Q: What does EAM (force field) give for the (100) surface plane of tetragonal Ni$_{3}$Fe in I4/mmm (film thickness 7.0 Å)?
A: The surface energy is 1.8 J m-2.

Task: estimate the GGA-PBEsol result for monoclinic Na$_{5}$InSe$_{4}$ in P2$_{1}$/m.
Answer: effective mass of electrons 0.20 m_0

Task: estimate the PET-OMat-S (machine-learned potential) result for orthorhombic Ag$_{2}$NiSn in Pmn2$_{1}$.
Answer: isotropic shear modulus μ (Hill approximation) 19.18 GPa, Hill-averaged Young's modulus 54.00 GPa, Hill-averaged Poisson ratio 0.408, speed of sound (longitudinal, polycrystalline) 3.584 km s⁻¹, polycrystalline shear wave velocity 1.413 km s⁻¹ and θ$_{D}$ from elastic constants 185.5 K

Q: What does PBE0 give for rhombohedral Sc$_{2}$O$_{3}$ (scandium(III) oxide) in R$\bar{3}$c?
A: The calculated bandgap energy is 6.8 eV.
In the lab, Sc2O3 (cubic, Ia-3) shows a band gap of 6.0 eV.

Q: What does GGA-PBEsol give for the (001) surface of MgTa2O6 in P42/mnm (4.6 Å film)?
A: The E$_{vac}$ − E$_{VBM}$ is 7.4 eV.

Q: What does PBE+D3(BJ) give for a nanosheet of monoclinic ordered Bi$_{2}$S$_{1.5}$Te$_{1.5}$ in C2/m (1 ML)?
A: The conduction band minimum below the vacuum level is 5.0 eV.

Task: estimate the GGA-PBEsol result for vacancy-ordered double perovskite cesium hexachlorostannate(IV).
Answer: static dielectric constant 6

Task: estimate the HSE06@PBE result for a nanosheet of tetragonal SnPb$_{3}$O$_{4}$ in I4mm (N = 2 layers) (remark: doubtful).
Answer: conduction band minimum below the vacuum level 1.9 eV

Task: estimate the GGA-PBEsol result for the (100) surface of Co4Pd3 in C2/m (15.6 Å film).
Answer: magnetization M 1.2 μB/atom

Task: estimate the LDA result for the (111) surface of Cu2O in Pn-3m (4.8 Å film).
Answer: conduction band minimum below the vacuum level 4.7 eV
As measured, Cu2O (cuprite, Pn-3m) has an electron affinity of 3.2 eV.

Q: What does GGA-PBE give for $\mathrm{Ga_{Pt}}$ in cubic Pt (platinum) in Fm$\bar{3}$m (1 in every 27 substituted)?
A: The ΔE$_{sub}$ is -1.7 eV.

Q: What does WC give for $\mathrm{Hg_{Au}}$ in cubic Li$_{2}$AuCd in Fm$\bar{3}$m (25% Hg-doped) (remark: doubtful)?
A: The electronic density of states near the Fermi level (within about 0.4 eV) is 0.323 states/eV per atom.

Q: What does LAK give for a neutral Mg-on-La antisite (18-fold site) in Mg17La2 in P63/mmc (38-atom cell, La-rich) (remark: doubtful: it includes the strain energy of another functional's geometry)?
A: The defect formation energy is 2.3 eV.

Task: estimate the GGA-PBEsol result for $\mathrm{O_{F}}$ (1-fold site) in tetragonal TlAlF$_{4}$ (thallium tetrafluoroaluminate) in I4/mcm (1 in every 16 substituted).
Answer: highest spin moment of any atom 0.278 μB

Task: estimate the r2SCANh result for wurtzite ZnSe in P63mc.
Answer: calculated largest E$_{g}$ near the Fermi energy 2.705 eV and calculated E$_{LUMO}$ − E$_{HOMO}$ 2.705 eV
In the lab, ZnSe (P63mc) shows a band gap of 2.87 eV (at 15 K, by transmission spectroscopy, on a single crystal).

Q: What does GGA-PBE give for the (110) surface plane of CsCl-type VMn (film thickness 6.1 Å) (remark: doubtful)?
A: The avg. NN distance r$_{NN}$ is 2.443 Å, the distance between the top and bottom atomic planes of the slab is 4.045 Å and the minimum atomic pair distance r$_{min}$ is 2.404 Å.

Task: estimate the optB88-vdW result for β-silicon nitride in P6$_{3}$/m (remark: doubtful: it includes the strain energy of another functional's geometry).
Answer: enthalpy of formation -1.3 eV atom⁻¹
As measured, Si3N4 (P63/m) has a formation enthalpy of -828 kJ/mol (powder, 298.15 K, fluorine combustion calorimetry).

Task: estimate the GGA-PBEsol result for monoclinic Hf$_{4}$AgZnAl$_{6}$ in C2/m.
Answer: unit cell dimension a 8.957 Å, b 5.272 Å, length of lattice vector c 9.137 Å, mass per unit volume 8.584 g/cm3, avg. NN distance r$_{NN}$ 2.744 Å and angle between the a and c axes of the conventional cell 109.8 °

Task: estimate the SCAN result for the (100) surface plane of tetragonal AlVO$_{4}$ (aluminum orthovanadate) in I$\bar{4}$m2 (film thickness 7.4 Å).
Answer: conduction band minimum below the vacuum level 6.8 eV

Task: estimate the GGA-PBEsol result for double perovskite Ba$_{2}$CaOsO$_{6}$ (remark: doubtful).
Answer: electronic density of states near the Fermi level (within about 0.4 eV) 0.535 states/eV per atom

Task: estimate the GGA-PBEsol result for the (010) surface plane of orthorhombic TiW in Cmmm (film thickness 6.8 Å).
Answer: work function Φ 4.8 eV

Task: estimate the rev-vdW-DF2 result for $\mathrm{P_{Te}}$ (site 2 of 3) in trigonal Cd$_{5}$HgS$_{3}$Te$_{3}$ in P3m1 (1 in every 9 substituted).
Answer: calculated E$_{LUMO}$ − E$_{HOMO}$ 0.000 eV

Task: estimate the LDA result for $\mathrm{P_{C}}$ in rhombohedral NbVCO in R3m (14.3% P-doped).
Answer: electronic density of states near the Fermi level (within about 0.4 eV) 0.520 states/eV per atom

Task: estimate the AM05 result for monoclinic Hf$_{2}$Sn$_{6}$PS$_{15}$ in Cm (well-separated dopants).
Answer: M$_{tot}$ per cell 2 μB and highest spin moment of any atom 0.349 μB

Task: estimate the GGA-PBE result for cubic ordered Rb$_{0.75}$Na$_{0.25}$H in Pm$\bar{3}$m (remark: doubtful: the cell and its end members may not have kept one structure).
Answer: energy relative to the composition-weighted average of NaH and RbH in their Fm$\bar{3}$m forms 63.48 meV atom⁻¹

Q: What does HSE06 give for cubic double perovskite strontium zinc tungstate?
A: The calculated bandgap energy is 3.9 eV.

Task: estimate the r²SCAN result for A15 Mo$_{3}$Ge.
Answer: unit cell dimension a 4.940 Å
In the lab, it shows a = 4.93 Å (cubic).

Task: estimate the r²SCAN result for InCu3O2 in R-3m.
Answer: electronic density of states near the Fermi level (within about 0.4 eV) 0.080 states/eV per atom

Q: What does PET-OMat-S (machine-learned potential) give for trigonal NbVC in P3m1?
A: The single-crystal elastic constant C44 is 55.68 GPa, the Hill-averaged Poisson ratio is 0.338, the speed of sound (longitudinal, polycrystalline) is 6.710 km s⁻¹, the polycrystalline shear wave velocity is 3.322 km s⁻¹ and the θ$_{D}$ from elastic constants is 476.7 K.

Q: What does HSE06 give for the (11-20) surface of InGaPAs in R3m (6.1 Å film)?
A: The conduction band minimum below the vacuum level is 4.6 eV.

Task: estimate the GGA-PBEsol result for the (10$\bar{1}$0) surface plane of trigonal Pb$_{2}$CdS$_{2}$Se in P$\bar{3}$m1 (film thickness 7.1 Å).
Answer: E$_{vac}$ − E$_{VBM}$ 5.1 eV

Q: What does MACE-MPA-0 (machine-learned potential) give for rhombohedral CoPt$_{2}$NiSi$_{2}$ in R3m?
A: The lowest ω$_{opt}$(Γ) (< 0 if imaginary) is 88.91 cm-1.